With r2SCAN, we obtain for V4SnC2Se (P-6m2) a phonon-limited basal-plane resistivity at 300 K of 38.84 uOhm cm, a ρ$_c$ (phonon-limited, 300 K) of 100.3 uOhm cm, an electron-phonon coupling constant λ of 0.719 and an electron mean free path at 300 K of 2.995 nm. Calculations on lautite (CuAsS) with r2SCAN yield a heat of formation of -0.26 eV/atom. Experimentally, it has a formation enthalpy of -64.11 kJ/mol (298 K, EMF with Cu+ solid electrolyte). With MN15, we obtain for Ca3Cu2Zn2P4 (P-3m1) a volume of 18.8 Å³ per atom. Experiment gives it a volume of 18.71 Å³/atom (diffraction). With HSE06, we obtain for tetragonal Ag$_2$HgGeSe$_4$ (I$\bar{4}$, No. 82) a m$_e$* of 0.08 m0. With r2SCAN+D3(BJ), we obtain for monoclinic MoWReS$_5$Te (Cm, No. 8) a volume of 19.3 Å³ per atom. With HSE06, we obtain for cubic Ni$_3$PtN (Pm$\bar{3}$m, No. 221) a DOS near E$_F$ (about ±0.4 eV) of 0.588 states/eV per atom. With PET-MAD-S 1.6 (machine-learned potential), we obtain for BaAgGaGe2 (I-4m2) (remark: without LO-TO splitting) a top zone-centre optical mode of 189 1/cm. Calculations on monoclinic La$_2$AlGa (C2, No. 5) with PBEsol yield a DOS near E$_F$ (about ±0.4 eV) of 1.140 states/eV per atom. Calculations on orthorhombic HgMgSe$_2$ (Pmc2$_1$, No. 26) (+1.2% equibiaxial strain in (001)) with PBEsol yield a volume of 27.8 Å³ per atom. With HSE06, we obtain for tetragonal Be$_2$SSe (P$\bar{4}$m2, No. 115) (at 3 GPa) a volume of 15.1 Å³ per atom. Calculations on tetragonal KGaSnS$_4$ (I$\bar{4}$, No. 82) with LDA yield a calculated lowest direct bandgap of 2.414 eV. In the lab, KGaSnS4 (cubic, Pa-3) shows a band gap of 2.1 eV. With r2SCAN+D3(BJ), we obtain for 2H-SnS$_2$ (P$\bar{3}$m1, No. 164) (at 3 GPa) a lowest zone-center optical phonon frequency (negative if imaginary) of 218.9 1/cm, an isotropic average of the lattice thermal conductivity tensor at 300 K of 13.35 W m-1 K-1, a κ$_L$ perpendicular to c at 300 K of 17.57 W m-1 K-1 and an isotropic average of the lattice thermal conductivity tensor at 300 K in the absence of isotopic disorder of 13.79 W m-1 K-1. As measured, SnS2 (P-3m1) has a thermal conductivity of 3.45 W/(m K) (nanostructure, 16 nm, in the basal plane, 295 K, microfabricated thermoelectric measurement platform). With PBEsol, we obtain for Ni3PtAu4 (R-3m) a volume of 14.5 Å³ per atom. With PBEsol, we obtain for monoclinic MgZn$_5$CdO$_7$ (Cm, No. 8) a B$_0$ of 134 GPa. Calculations on RbHgBiBr3Cl3 (P1) with SOGGA (remark: doubtful: it includes the strain energy of another functional's geometry) yield a heat of formation of -1.06 eV/atom. With rVV10, we obtain for monoclinic SO$_3$ (P2$_1$/c, No. 14) (remark: without LO-TO splitting) a top zone-centre optical mode of 1429 1/cm.